Calculated properties

DD-RSH-CAM run on BaHfN2O8 (P-3m1) finished: theoretical smallest direct gap = 7.130 eV, median energy of the optical transitions = 14.46 eV
r2SCAN run on CsScH2P2O8 (P21/c), uniaxial [100] strain of +3% finished: theoretical smallest direct gap = 5.497 eV
SCAN run on C15 TiCo2 (Fd-3m) finished: density of states within about 0.2 eV of the Fermi level = 1.334 states/eV per atom
HSE06+D3(BJ) run on Hf3PtSe8 (P1), P1 atomic arrangement (remark: doubtful: it includes the strain energy of another functional's geometry) finished: energy relative to the C2/m order = 27.86 meV/atom
PET-OMat-S (machine-learned potential) run on Cd4Pd2GaAl (P-6m2) finished: bulk modulus = 85 GPa
PET-OMAD-S (machine-learned potential) run on SiO2 (silica) (P21/c), -2.25% (100) biaxial strain (remark: doubtful) finished: energy relative to the unstrained cell = 1.734 meV/atom, mean in-plane stress, positive in tension = -0.815 GPa
r2SCAN+D3(BJ) run on C34H44 (P-1) (remark: doubtful: the cell isn't fully relaxed) finished: volume = 8.1 Å³/atom; vs experiment: volume 8.63 Å³/atom (223 K, diffraction)
MS1 run on Zn4Be3S6Se (R3m) finished: theoretical band gap = 3.35 eV